Relaxed structures from a DFT study of Pt on Si's site in ZrSiO4 (I41/amd)

They can include metastable forms and reference structures, such as a clean host or a free molecule. Learned potentials proposed many of the starting structures, and made any amorphous part.

A periodic cell (O168PtSi41Zr42, charge +1, atomic moments summing to 0.9 μB), relaxed in r2SCAN:
252
Lattice="-13.2452 0 5.988 -6.6226 -13.2452 0 3.3113 3.3113 14.9701" pbc="T T T"
O -4.54 -8.266 0.312
Si -3.31 -4.966 0.747
O -6.632 -12.821 0.878
O -6.633 -10.341 0.867
O -9.875 -12.797 1.833
O -3.322 -6.189 1.818
O -3.299 -3.745 1.821
Pt -6.627 -11.569 2.245
Zr -3.306 -1.654 2.249
Si -6.62 -4.937 2.251
O -7.831 -8.339 2.655
O -5.418 -8.339 2.654
O -5.393 -1.64 2.676
O -1.204 -1.593 2.662
O -12.05 -11.588 3.314
O -7.84 -4.956 3.319
O -5.399 -4.951 3.316
O -7.863 -11.619 3.62
Zr -9.932 -4.97 3.744
Zr -3.31 -4.965 3.741
Si -6.616 -1.651 3.745
Zr -10.022 -11.59 3.777
Si -6.625 -8.304 3.75
O -9.943 -9.506 4.177
O -9.92 -7.069 4.162
O -3.331 -7.066 4.158
O -9.926 -2.878 4.167
O -3.294 -2.865 4.162
O -3.321 -0.428 4.178
O -13.253 -9.513 4.815
O -13.247 -7.079 4.813
O -6.624 -7.061 4.795
O -6.62 -2.871 4.815
O -6.625 -0.431 4.818
O -6.626 -9.499 4.857
O 0.002 -0.445 4.873
Si -9.936 -8.28 5.245
Zr -13.244 -5.005 5.232
Zr -6.624 -4.964 5.234
Si -9.932 -1.656 5.235
Si -3.309 -1.654 5.246
Zr -13.28 -11.595 5.254
Zr -6.625 -11.594 5.417
O -17.785 -11.589 5.614
O -15.354 -11.59 5.686
O -11.185 -11.587 5.678
O -8.743 -11.584 5.73
O -11.157 -4.975 5.663
O -8.716 -4.968 5.663
O -4.533 -4.959 5.655
O -2.093 -4.961 5.654
O -15.348 -8.298 6.315
O -11.159 -8.277 6.312
O -8.718 -8.28 6.318
O -4.534 -8.283 6.311
O -11.157 -1.666 6.304
O -4.533 -1.657 6.312
O -2.092 -1.65 6.32
O -8.72 -1.64 6.317
Si -16.599 -11.591 6.729
Zr -13.248 -8.291 6.737
Zr -6.628 -8.263 6.743
Si -9.936 -4.966 6.736
Si -3.312 -4.96 6.726
Zr -13.239 -1.741 6.711
Zr -6.622 -1.659 6.737
Si -9.977 -11.585 6.769
O -6.627 -6.182 7.149
O -13.246 -10.375 7.166
O -6.624 -10.365 7.223
O -13.249 -6.206 7.159
O -13.243 -3.772 7.17
O -6.631 -3.746 7.155
O -6.623 0.433 7.167
O 0.001 0.432 7.226
O -16.635 -10.383 7.821
O -9.965 -10.363 7.833
O -9.935 -6.183 7.81
O -3.312 -6.181 7.792
O -9.945 -3.742 7.805
O -3.312 -3.742 7.802
O -10.003 0.447 7.822
O -3.343 0.438 7.831
Si -13.227 -11.594 8.235
Zr -16.561 -8.278 8.23
Zr -9.939 -8.272 8.24
Zr -3.311 -8.275 8.212
Si -13.246 -4.997 8.239
Si -6.628 -4.964 8.227
Zr -9.933 -1.656 8.234
Zr -3.313 -1.65 8.237
Si 0.004 1.658 8.293
O -12.037 -1.592 8.648
O -14.474 -8.294 8.659
O -12.033 -8.281 8.658
O -7.846 -8.27 8.658
O -5.406 -8.27 8.655
O -5.408 -1.657 8.656
O -1.217 -1.661 8.662
O -7.847 -1.647 8.659
O -14.451 -11.591 9.301
O -12.021 -11.589 9.317
O -14.468 -4.984 9.302
O -12.026 -4.982 9.306
O -7.847 -4.963 9.299
O -5.407 -4.966 9.293
O -1.224 1.656 9.34
O 1.235 1.657 9.334
O -18.634 -11.617 9.606
Zr -9.932 -11.582 9.747
Si -13.252 -8.285 9.731
Si -6.626 -8.276 9.729
Zr -9.935 -4.964 9.73
Zr -3.311 -4.951 9.706
Si -6.625 -1.651 9.731
Si 0.003 -1.656 9.735
Si -13.243 -1.631 9.745
Zr -16.476 -11.592 9.764
O -3.313 -7.045 10.118
O -9.948 -2.867 10.149
O -3.313 -2.861 10.146
O -16.552 -9.506 10.16
O -9.932 -9.491 10.164
O -9.937 -7.053 10.157
O -9.921 -0.431 10.165
O -3.308 -0.426 10.16
O -13.246 -9.503 10.805
O -6.629 -9.496 10.802
O -13.252 -7.063 10.799
O -6.631 -7.055 10.799
O -13.243 -2.878 10.784
O -6.627 -2.871 10.801
O -6.621 -0.431 10.803
O 0.004 -0.437 10.808
Si -16.561 -8.279 11.225
Si -9.938 -8.27 11.231
Si -3.317 -8.274 11.164
Zr -13.244 -4.972 11.222
Zr -6.625 -4.962 11.217
Si -9.933 -1.656 11.234
Si -3.309 -1.647 11.226
Zr -6.592 1.655 11.239
Zr 0.008 1.655 11.246
O -8.715 -4.961 11.646
O -4.533 -4.928 11.623
O -2.088 -4.928 11.623
O -17.75 -11.595 11.716
O -15.307 -11.596 11.66
O -11.153 -4.963 11.651
O -4.517 1.665 11.662
O -2.082 1.667 11.665
O -4.54 -8.275 12.235
O -15.339 -8.275 12.293
O -11.156 -8.272 12.303
O -8.719 -8.27 12.307
O -11.15 -1.655 12.309
O -8.71 -1.661 12.301
O -4.528 -1.644 12.299
O -2.089 -1.647 12.299
Zr -13.245 -8.278 12.722
Zr -6.641 -8.274 12.715
Si -9.932 -4.966 12.721
Si -3.311 -4.92 12.687
Zr -13.243 -1.673 12.735
Zr -6.62 -1.657 12.724
Zr 0.003 -1.659 12.724
Si -3.298 1.673 12.734
Si -9.89 1.649 12.751
O -6.611 -10.369 13.149
O -13.242 -6.187 13.141
O -6.619 -6.184 13.139
O -13.242 -3.751 13.139
O -6.624 -3.746 13.145
O -13.231 -10.371 13.152
O -6.606 0.435 13.152
O 0.004 0.435 13.155
O -3.312 -6.157 13.722
O -16.519 -10.372 13.807
O -9.925 -10.356 13.806
O -9.929 -6.185 13.795
O -9.927 -3.75 13.797
O -3.31 -3.715 13.783
O -9.895 0.428 13.817
O -3.301 0.452 13.802
Zr -3.32 -8.276 14.044
Zr -9.938 -8.269 14.226
Si -13.241 -4.971 14.215
Si -6.621 -4.967 14.214
Zr -9.927 -1.666 14.227
Zr -3.307 -1.619 14.212
Si -6.606 1.655 14.225
Si 0.009 1.657 14.223
O -14.465 -8.276 14.637
O -12.026 -8.275 14.644
O -5.41 -8.276 14.595
O -7.833 -1.665 14.647
O -5.393 -1.655 14.647
O -1.219 -1.649 14.647
O -7.843 -8.273 14.665
O -12.021 -1.664 14.651
O -14.462 -4.965 15.282
O -12.022 -4.966 15.288
O -7.831 -4.983 15.298
O -5.395 -4.955 15.281
O 1.234 1.643 15.29
O -7.823 1.651 15.297
O -5.388 1.654 15.297
O -1.205 1.673 15.303
Si -13.248 -8.279 15.712
Si -6.599 -8.278 15.708
Zr -9.933 -4.97 15.714
Zr -3.312 -4.873 15.68
Si -6.613 -1.66 15.718
Zr -9.914 1.641 15.72
Zr -3.302 1.671 15.725
O -16.558 -9.506 16.113
O -9.945 -9.494 16.149
O -9.947 -7.055 16.146
O -9.926 -2.889 16.143
O -3.309 -2.848 16.149
O -9.929 -0.453 16.145
O -3.305 -0.415 16.144
O -13.243 -9.499 16.785
O -13.246 -7.058 16.784
O -6.556 -7.073 16.805
O -13.242 -2.875 16.795
O -6.607 -2.883 16.79
O -6.616 -0.444 16.794
Si -9.96 -8.274 17.213
Zr -13.242 -4.965 17.206
Zr -6.622 -4.969 17.215
Si -9.93 -1.671 17.216
Zr -6.608 1.652 17.212
O -11.151 -4.975 17.636
O -8.708 -4.986 17.642
O -11.145 1.62 17.632
O -8.702 1.62 17.624
O -4.522 1.66 17.642
O -15.34 -8.276 18.222
O -11.168 -8.277 18.296
O -11.148 -1.671 18.29
O -8.71 -1.677 18.288
Zr -13.247 -8.279 18.7
Si -9.934 -4.985 18.708
Si -9.922 1.611 18.692
O -13.253 -6.188 19.128
O -13.24 -3.747 19.135
O -6.625 2.874 19.131
O -9.924 2.849 19.727
O -9.922 0.403 19.78
Si -13.248 -4.969 20.202
O -12.021 -1.662 20.636

A periodic cell (O64PtSi15Zr16, charge +2), relaxed in r2SCAN with forces of up to 0.11 eV/Å left:
96
Lattice="6.6226 -6.6226 5.988 6.6226 6.6226 5.988 -6.6226 -6.6226 5.988" pbc="T T T"
O -1.171 -1.597 2.64
O 1.244 -1.604 2.66
Si 0.03 -1.633 3.742
Zr 3.474 1.658 3.75
O 3.345 -2.87 4.16
O 3.362 -0.422 4.164
O 0.026 -2.868 4.793
O 0.001 -0.416 4.822
Zr 0.032 -4.968 5.231
Si 3.346 -1.65 5.232
O 4.57 -4.995 5.624
O -4.519 -4.936 5.647
O -2.067 -4.962 5.669
O 2.125 -4.973 5.671
O 2.138 1.659 5.697
O 4.592 1.654 5.668
O 2.124 -1.646 6.301
O 4.572 -1.636 6.3
Si -3.299 -4.965 6.723
Si 3.364 -4.965 6.718
Zr 0.027 -1.677 6.717
Zr 6.652 -1.554 6.72
Si 3.373 1.656 6.749
Zr 6.653 4.844 6.716
O 6.728 -6.239 6.907
O 6.503 -3.72 6.929
O 0.035 -6.186 7.135
O 0.031 -3.748 7.136
O 6.658 0.448 7.168
O 6.659 2.849 7.168
O -3.325 -6.18 7.804
O 3.415 -6.165 7.821
O -3.335 -3.765 7.826
O 3.383 -3.75 7.799
O 3.371 0.438 7.816
O 3.379 2.88 7.809
Zr -3.278 -8.279 8.226
Zr 3.345 -8.274 8.225
Si 0.04 -4.968 8.192
Pt 6.685 -4.992 8.231
Zr 3.341 -1.654 8.226
Si 6.654 1.648 8.257
O -1.188 -8.251 8.638
O 1.254 -8.247 8.646
O -1.193 -1.69 8.643
O 1.248 -1.684 8.637
O 7.853 -1.735 8.63
O 5.437 -1.695 8.653
O -1.158 -4.974 9.285
O 1.24 -4.967 9.282
O 5.436 1.653 9.314
O 7.872 1.653 9.315
O 7.942 -5.067 9.54
O 5.4 -4.826 9.522
Si 0.029 -8.253 9.706
Zr 3.237 -4.964 9.73
Si 0.031 -1.685 9.705
Si 6.652 -1.679 9.732
Zr 3.363 1.661 9.736
Zr 9.943 1.652 9.733
O 3.351 -9.483 10.136
O 3.322 -2.883 10.15
O 9.951 -0.451 10.133
O 3.341 -7.041 10.158
O 9.971 -2.893 10.161
O 3.332 -0.435 10.151
O 0.028 -9.484 10.764
O 0.033 -7.037 10.788
O 0.033 -2.903 10.785
O 6.682 -2.888 10.822
O 0.031 -0.451 10.758
O 6.664 -0.442 10.78
Zr 0.028 -11.589 11.061
Si 3.338 -8.273 11.22
Zr 0.039 -4.973 11.22
Si 3.336 -1.658 11.22
Si 9.969 -1.659 11.22
Zr 6.655 -4.965 11.38
O 2.103 -4.964 11.651
O 4.55 -4.965 11.675
O 2.107 -8.28 12.283
O 4.549 -8.286 12.303
O 2.111 -1.673 12.291
O 4.559 -1.66 12.29
O 11.202 -1.659 12.28
O 8.761 -1.645 12.306
Si 3.319 -4.965 12.733
Zr 6.659 -1.634 12.706
O 6.651 -6.194 13.165
O 6.658 -3.739 13.168
O 3.312 -6.19 13.793
O 3.317 -3.748 13.801
Zr 3.34 -8.28 14.214
Si 6.656 -4.968 14.215
O 5.426 -4.97 15.259
O 7.883 -4.962 15.263

A periodic cell (O64PtSi15Zr16, charge -2), relaxed in r2SCAN with forces of up to 0.19 eV/Å left:
96
Lattice="6.6226 -6.6226 5.988 6.6226 6.6226 5.988 -6.6226 -6.6226 5.988" pbc="T T T"
O -1.236 -1.682 2.698
O 1.227 -1.747 2.668
Si 0.006 -1.635 3.737
Zr 3.333 1.679 3.858
O 3.305 -2.864 4.151
O 3.295 -0.437 4.177
O -0.007 -2.879 4.809
O 0.049 -0.473 4.878
Si 3.312 -1.66 5.24
Zr -0.011 -4.962 5.253
O 4.455 -4.898 5.593
O -4.547 -4.981 5.658
O -2.116 -5.024 5.724
O 2.062 -4.966 5.696
O 4.569 1.644 5.706
O 2.133 1.592 5.835
O 2.106 -1.684 6.319
O 4.528 -1.651 6.3
Si 3.315 -4.972 6.736
Zr 6.628 -1.791 6.703
Zr 0.009 -1.664 6.729
Zr 6.6 4.931 6.662
O 6.229 -6.365 6.841
Si -3.368 -4.952 6.764
Si 3.385 1.627 6.819
O 6.6 -3.699 6.929
O 0.014 -6.185 7.155
O -0.003 -3.759 7.161
O 6.64 0.406 7.182
O 6.608 2.836 7.17
O 3.349 -6.212 7.78
O 3.355 -3.768 7.82
O -3.28 -3.732 7.813
O -3.577 -6.158 7.853
O 3.403 0.404 7.874
O 3.368 2.856 7.871
Zr -3.331 -8.292 8.239
Zr 3.327 -8.292 8.237
Si 0.035 -4.974 8.244
Zr 3.34 -1.686 8.237
Si 6.617 1.622 8.243
Pt 7.109 -5.574 8.369
O -1.238 -8.199 8.632
O 1.226 -8.241 8.621
O -1.211 -1.693 8.627
O 1.246 -1.745 8.628
O 5.404 -1.682 8.663
O 7.864 -1.698 8.707
O -1.196 -5.002 9.298
O 1.267 -4.98 9.294
O 5.408 1.642 9.341
O 7.838 1.655 9.32
O 5.463 -5.048 9.444
Si 0 -8.239 9.684
Zr 3.442 -4.986 9.729
O 8.006 -4.508 9.705
Si 0.018 -1.71 9.686
Si 6.614 -1.674 9.736
Zr 9.924 1.657 9.737
Zr 3.3 1.635 9.77
O 3.305 -9.512 10.183
O 3.309 -7.075 10.152
O 3.342 -2.893 10.174
O 10.032 -2.854 10.16
O 3.295 -0.458 10.164
O 9.943 -0.428 10.181
O -0.018 -9.496 10.664
O 0.055 -0.471 10.688
O 0.021 -7.052 10.781
O -0.008 -2.922 10.773
O 6.626 -0.422 10.786
O 6.5 -2.816 10.886
Si 3.316 -8.281 11.235
Zr 0.046 -5.013 11.245
Si 3.303 -1.669 11.234
Si 9.936 -1.66 11.235
Zr -0.055 -11.573 11.261
Zr 6.66 -4.938 11.251
O 2.108 -4.976 11.663
O 4.543 -4.967 11.709
O 2.109 -8.275 12.31
O 4.54 -8.269 12.294
O 11.124 -1.752 12.317
O 2.08 -1.688 12.294
O 8.699 -1.681 12.279
O 4.495 -1.599 12.333
Si 3.311 -4.976 12.743
Zr 6.61 -1.642 12.716
O 6.63 -6.207 13.186
O 6.615 -3.735 13.187
O 3.298 -6.193 13.816
O 3.302 -3.748 13.806
Zr 3.308 -8.29 14.229
Si 6.63 -4.975 14.239
O 5.387 -4.976 15.28
O 7.869 -4.971 15.277

A periodic cell (O64PtSi15Zr16, charge -4), relaxed in r2SCAN with forces of up to 0.17 eV/Å left:
96
Lattice="6.6226 -6.6226 5.988 6.6226 6.6226 5.988 -6.6226 -6.6226 5.988" pbc="T T T"
O -1.233 -1.756 2.658
O 1.227 -1.647 2.658
Si -0.007 -1.642 3.709
Zr 3.212 1.641 3.77
O 3.313 -2.883 4.131
O 3.338 -0.463 4.15
O 0.012 -2.88 4.779
O 0.01 -0.477 4.831
Zr 0.03 -4.949 5.226
Si 3.313 -1.674 5.216
O -4.482 -5.025 5.613
O 4.505 -4.98 5.612
O 2.114 -4.945 5.628
O -2.067 -4.96 5.663
O 4.548 1.647 5.678
O 2.093 1.671 5.752
O 4.518 -1.693 6.294
O 2.092 -1.647 6.274
Si -3.303 -4.986 6.724
Zr 6.623 -1.77 6.678
Zr 0.002 -1.624 6.696
Zr 6.625 4.988 6.666
Si 3.346 -4.991 6.757
Si 3.337 1.652 6.751
O 6.535 -6.312 6.949
O 6.774 -3.679 6.911
O 0.018 -6.173 7.131
O 0.013 -3.742 7.139
O 6.621 0.426 7.144
O 6.623 2.868 7.141
O 3.039 -6.245 7.737
O -3.288 -6.22 7.768
O -3.322 -3.75 7.766
O 3.201 -3.713 7.751
O 3.342 0.421 7.813
O 3.351 2.872 7.822
Zr -3.322 -8.287 8.2
Zr 3.316 -8.264 8.219
Si 0.01 -4.96 8.226
Zr 3.308 -1.683 8.225
Si 6.621 1.644 8.2
Pt 5.748 -5.242 8.439
O 1.206 -8.284 8.614
O -1.243 -8.214 8.585
O -1.238 -1.679 8.627
O 1.201 -1.66 8.578
O 7.855 -1.642 8.622
O 5.406 -1.626 8.658
O -1.224 -4.971 9.269
O 1.208 -4.953 9.311
O 5.409 1.662 9.288
O 7.841 1.67 9.281
O 7.949 -4.981 9.449
Si -0.029 -8.253 9.66
Zr 3.408 -4.974 9.707
Si 0.004 -1.677 9.67
Si 6.651 -1.646 9.706
Zr 3.315 1.648 9.717
Zr 9.942 1.64 9.726
O 5.178 -3.987 9.803
O 3.293 -7.103 10.107
O 9.952 -2.871 10.137
O 3.038 -2.833 10.126
O 3.33 -0.428 10.144
O 3.296 -9.523 10.158
O 9.912 -0.448 10.159
O -0.072 -9.504 10.649
O 0.055 -0.446 10.69
O -0.011 -7.06 10.75
O -0.01 -2.884 10.756
O 6.611 -0.389 10.753
O 6.909 -2.749 10.866
Zr 6.609 -4.917 11.043
Si 3.313 -8.287 11.202
Zr 0.006 -4.986 11.199
Si 3.277 -1.663 11.193
Si 9.932 -1.671 11.216
Zr 0.024 -11.576 11.28
O 4.513 -5.216 11.724
O 2.055 -4.997 11.688
O 4.541 -1.725 12.207
O 2.102 -8.253 12.264
O 4.528 -8.297 12.274
O 8.745 -1.674 12.313
O 11.152 -1.665 12.273
O 2.108 -1.629 12.312
Si 3.286 -5.037 12.729
Zr 6.649 -1.655 12.684
O 6.563 -3.72 13.148
O 6.642 -6.208 13.158
O 3.244 -6.222 13.842
O 3.321 -3.773 13.763
Zr 3.294 -8.311 14.203
Si 6.615 -4.964 14.188
O 7.858 -4.94 15.245
O 5.385 -4.999 15.253

A periodic cell (O168PtSi41Zr42, charge -3, atomic moments summing to 0.9 μB), relaxed in r2SCAN with forces of up to 0.13 eV/Å left:
252
Lattice="-13.2452 0 5.988 -6.6226 -13.2452 0 3.3113 3.3113 14.9701" pbc="T T T"
O -4.52 -8.283 0.325
Si -3.312 -4.974 0.75
O -6.698 -12.957 0.953
O -6.731 -10.31 0.952
O -9.914 -12.822 1.811
O -3.309 -6.19 1.823
O -3.314 -3.751 1.817
Si -6.624 -4.971 2.237
Zr -3.287 -1.645 2.244
Pt -5.907 -12.038 2.486
O -5.4 -8.257 2.708
O -7.859 -8.248 2.662
O -5.395 -1.654 2.667
O -1.221 -1.672 2.666
O -12.016 -11.593 3.32
O -7.845 -4.956 3.315
O -5.405 -4.95 3.314
O -7.848 -11.573 3.471
Si -6.652 -8.269 3.747
Zr -9.932 -4.977 3.737
Zr -3.318 -4.966 3.733
Si -6.612 -1.654 3.738
Zr -9.797 -11.585 3.77
O -5.241 -10.738 3.778
O -9.94 -9.479 4.18
O -9.942 -7.049 4.18
O -3.314 -7.032 4.191
O -9.93 -2.886 4.153
O -3.312 -2.885 4.174
O -3.307 -0.448 4.175
O -13.251 -9.5 4.813
O -13.245 -7.063 4.81
O -6.609 -7.011 4.796
O -6.615 -2.873 4.81
O -6.622 -0.44 4.815
O -6.863 -9.372 4.924
O -0.019 -0.485 4.877
Zr -13.223 -11.591 5.222
Zr -6.618 -11.539 5.174
Zr -13.246 -4.983 5.249
Zr -6.621 -4.961 5.235
Si -9.924 -1.668 5.23
Si -3.314 -1.662 5.243
Si -9.949 -8.268 5.253
O -17.739 -11.599 5.639
O -15.32 -11.584 5.657
O -11.171 -11.592 5.698
O -11.151 -4.968 5.665
O -8.715 -4.967 5.666
O -4.534 -4.959 5.665
O -2.09 -4.967 5.67
O -8.722 -11.564 5.754
O -15.33 -8.27 6.299
O -11.176 -8.28 6.319
O -4.527 -8.312 6.294
O -11.139 -1.68 6.296
O -8.702 -1.677 6.296
O -4.536 -1.659 6.316
O -2.109 -1.675 6.332
O -8.763 -8.22 6.365
Si -16.544 -11.586 6.739
Zr -13.259 -8.29 6.741
Zr -6.649 -8.271 6.735
Si -9.934 -4.967 6.738
Si -3.315 -4.97 6.733
Zr -13.253 -1.664 6.665
Zr -6.627 -1.649 6.736
Si -9.961 -11.582 6.769
O -13.255 -3.79 7.142
O -13.249 -10.371 7.167
O -6.596 -10.348 7.189
O -13.238 -6.208 7.166
O -6.628 -6.178 7.159
O -6.625 -3.739 7.163
O -6.63 0.432 7.17
O -0.032 0.413 7.2
O -16.51 -10.355 7.794
O -9.968 -10.364 7.847
O -9.95 -6.179 7.819
O -3.324 -6.192 7.805
O -9.919 -3.753 7.813
O -3.317 -3.754 7.809
O -9.861 0.41 7.78
O -3.336 0.437 7.84
Si -13.266 -11.589 8.242
Si -6.627 -11.589 8.224
Zr -9.945 -8.273 8.247
Zr -3.315 -8.294 8.238
Si -13.248 -4.982 8.232
Si -6.629 -4.962 8.228
Zr -9.942 -1.658 8.234
Zr -3.313 -1.653 8.236
Zr -16.572 -8.298 8.253
O -14.454 -8.248 8.644
O -12.024 -8.28 8.675
O -7.849 -8.274 8.672
O -5.394 -8.267 8.666
O -12.004 -1.771 8.661
O -7.839 -1.672 8.654
O -5.402 -1.656 8.662
O -1.229 -1.671 8.668
O -14.461 -11.578 9.329
O -12.032 -11.59 9.307
O -14.466 -4.976 9.307
O -12.029 -4.978 9.308
O -7.845 -4.971 9.305
O -5.407 -4.967 9.294
O 1.218 1.641 9.302
O -1.224 1.669 9.311
Si -13.254 -8.27 9.734
Si -6.619 -8.279 9.729
Zr -9.939 -4.967 9.729
Zr -3.312 -4.967 9.711
Si -6.626 -1.657 9.729
Si -0.001 -1.663 9.726
Si -13.236 -1.636 9.716
Zr -3.325 1.657 9.742
Zr -16.663 -11.581 9.765
O -3.317 -2.868 10.144
O -9.925 -0.473 10.141
O -16.358 -9.455 10.174
O -9.93 -9.499 10.175
O -9.932 -7.057 10.166
O -3.304 -7.061 10.152
O -9.915 -2.903 10.175
O -3.311 -0.435 10.164
O -13.244 -9.483 10.815
O -6.619 -9.504 10.794
O -13.251 -7.052 10.809
O -6.623 -7.057 10.797
O -13.252 -2.882 10.79
O -6.627 -2.879 10.798
O -6.621 -0.443 10.805
O -0.007 -0.444 10.797
Zr -13.271 -11.586 11.209
Si -16.524 -8.264 11.239
Si -9.929 -8.276 11.238
Si -3.303 -8.281 11.237
Zr -6.625 -4.97 11.219
Zr -13.249 -4.948 11.226
Si -9.93 -1.668 11.231
Si -3.314 -1.658 11.229
Zr -0.007 1.649 11.212
O -4.535 -4.925 11.606
O -2.088 -4.915 11.597
O 2.085 1.605 11.616
O -15.315 -11.608 11.694
O -11.156 -4.975 11.653
O -8.716 -4.982 11.652
O -2.1 1.647 11.654
O -4.54 1.653 11.654
O -17.766 -11.8 11.764
O -11.151 -8.274 12.304
O -8.71 -8.28 12.307
O -4.546 -8.277 12.272
O -15.33 -8.234 12.345
O -11.138 -1.677 12.316
O -8.709 -1.659 12.305
O -4.537 -1.659 12.294
O -2.089 -1.66 12.292
Zr -13.24 -8.273 12.731
Zr -6.608 -8.285 12.726
Si -9.936 -4.979 12.723
Si -3.307 -4.93 12.674
Zr -6.621 -1.653 12.723
Zr -0.006 -1.664 12.722
Zr -13.248 -1.635 12.714
Si -3.321 1.644 12.726
Si -9.908 1.599 12.76
O -6.635 -10.389 13.13
O -6.63 -6.181 13.134
O -13.238 -3.746 13.144
O -6.639 -3.747 13.132
O -0.015 0.423 13.133
O -13.237 -10.364 13.152
O -13.234 -6.187 13.151
O -6.618 0.432 13.153
O -3.292 -6.182 13.659
O -16.552 -10.395 13.806
O -9.94 -10.375 13.792
O -9.94 -6.198 13.795
O -9.931 -3.763 13.796
O -3.311 -3.724 13.751
O -3.316 0.426 13.796
O -9.854 0.409 13.865
Zr -9.927 -8.287 14.228
Si -13.237 -4.963 14.214
Si -6.636 -4.963 14.21
Zr -9.934 -1.676 14.234
Zr -3.313 -1.682 14.241
Si -0.016 1.641 14.207
Si -6.614 1.657 14.216
Zr -3.328 -8.253 14.292
O -12.023 -8.279 14.647
O -5.454 -8.298 14.592
O -7.844 -1.677 14.648
O -5.411 -1.656 14.639
O -1.215 -1.651 14.641
O -14.463 -8.285 14.658
O -7.856 -8.281 14.664
O -12.019 -1.662 14.655
O -14.463 -4.97 15.275
O -12.021 -4.966 15.29
O -7.859 -4.973 15.278
O -5.426 -4.938 15.274
O 1.198 1.607 15.272
O -7.828 1.666 15.293
O -5.396 1.654 15.29
O -1.234 1.656 15.279
Si -13.239 -8.282 15.723
Si -6.612 -8.283 15.725
Zr -3.317 -5.094 15.683
Zr -9.929 -4.982 15.722
Si -6.624 -1.667 15.717
Zr -9.93 1.638 15.72
Zr -3.305 1.65 15.72
O -16.557 -9.504 16.144
O -9.934 -9.502 16.139
O -9.936 -7.066 16.141
O -9.935 -2.894 16.146
O -3.315 -2.854 16.126
O -3.315 -0.422 16.15
O -9.936 -0.461 16.157
O -13.234 -9.506 16.785
O -13.239 -7.054 16.782
O -6.611 -7.052 16.779
O -13.241 -2.881 16.787
O -6.629 -2.879 16.794
O -6.624 -0.441 16.781
Si -9.916 -8.285 17.223
Zr -13.243 -4.971 17.208
Zr -6.603 -4.985 17.213
Si -9.936 -1.679 17.223
Zr -6.615 1.652 17.206
O -11.151 -4.97 17.639
O -8.714 -4.97 17.636
O -8.711 1.611 17.607
O -4.524 1.654 17.639
O -15.309 -8.288 18.261
O -11.153 -8.283 18.277
O -11.161 -1.681 18.286
O -8.713 -1.678 18.289
Zr -13.247 -8.283 18.722
Si -9.93 -4.973 18.711
Si -9.938 1.622 18.673
O -13.246 -6.178 19.122
O -13.253 -3.751 19.13
O -6.613 2.857 19.122
O -9.938 0.395 19.739
O -9.948 2.853 19.686
Si -13.246 -4.969 20.21
O -12.03 -1.671 20.63

A periodic cell (O64PtSi15Zr16, charge -3, atomic moments summing to 0.9 μB), relaxed in r2SCAN with forces of up to 0.19 eV/Å left:
96
Lattice="6.6226 -6.6226 5.988 6.6226 6.6226 5.988 -6.6226 -6.6226 5.988" pbc="T T T"
O -1.222 -1.646 2.676
O 1.236 -1.648 2.707
O 1.366 1.144 3.645
Si -0.007 -1.668 3.744
Zr 3.27 1.652 3.793
O 3.325 -2.889 4.197
O 3.405 -0.46 4.156
O -0.005 -2.92 4.79
O -0.092 -0.532 4.894
Zr -0.028 -4.994 5.241
Si 3.32 -1.647 5.239
O 4.436 -5.07 5.587
O -4.517 -4.933 5.628
O -2.111 -4.986 5.668
O 2.047 -4.974 5.691
O 4.537 1.67 5.686
O 2.094 1.74 5.784
O 2.08 -1.643 6.284
O 4.506 -1.559 6.323
Si 3.299 -4.978 6.738
Zr -0.007 -1.679 6.73
Zr 6.62 -1.701 6.684
Zr 6.624 5.084 6.71
Si -3.343 -4.957 6.751
O 6.087 -3.601 6.822
Si 3.339 1.68 6.78
O 6.579 -6.233 6.975
O -0.015 -6.197 7.153
O -0.022 -3.767 7.16
O 6.587 0.446 7.152
O 6.62 2.89 7.178
O -3.3 -6.2 7.788
O 3.318 -6.193 7.805
O -3.181 -3.727 7.799
O 3.317 -3.733 7.772
O 3.327 0.444 7.833
O 3.369 2.896 7.852
Zr -3.313 -8.26 8.247
Zr 3.332 -8.257 8.233
Si 0.004 -4.986 8.245
Pt 7.243 -4.367 8.205
Zr 3.329 -1.661 8.224
Si 6.604 1.66 8.223
O -1.209 -8.263 8.634
O 1.242 -8.218 8.613
O -1.22 -1.691 8.639
O 1.23 -1.701 8.627
O 5.39 -1.648 8.677
O 7.859 -1.555 8.667
O -1.207 -5.006 9.317
O 1.23 -4.971 9.293
O 5.394 1.64 9.314
O 7.821 1.632 9.309
O 5.34 -5.031 9.509
Si 0.027 -8.248 9.686
Si 0.01 -1.692 9.697
Si 6.627 -1.685 9.717
Zr 9.91 1.646 9.742
Zr 3.291 1.658 9.743
Zr 3.426 -4.967 9.764
O 9.909 -2.869 10.149
O 9.932 -0.451 10.145
O 3.327 -9.494 10.161
O 3.291 -7.069 10.171
O 3.309 -2.865 10.154
O 3.3 -0.437 10.161
O 0.093 -9.494 10.68
O 0.003 -0.446 10.698
O 0.015 -7.054 10.783
O 0.005 -2.891 10.778
O 6.66 -2.87 10.826
O 6.604 -0.456 10.8
Si 3.312 -8.284 11.233
Zr 0.008 -4.958 11.229
Zr 6.601 -5.028 11.168
Si 3.311 -1.656 11.228
Si 9.931 -1.658 11.223
Zr -0.057 -11.603 11.282
O 2.072 -4.962 11.683
O 4.518 -4.963 11.77
O 2.102 -8.305 12.308
O 4.521 -8.277 12.31
O 2.103 -1.657 12.303
O 4.531 -1.669 12.294
O 11.147 -1.673 12.285
O 8.719 -1.645 12.293
Zr 6.628 -1.678 12.71
Si 3.269 -4.958 12.766
O 6.614 -6.211 13.168
O 6.609 -3.734 13.178
O 3.27 -6.19 13.821
O 3.261 -3.737 13.835
Zr 3.311 -8.283 14.223
Si 6.616 -4.973 14.221
O 5.378 -4.974 15.274
O 7.856 -4.981 15.263
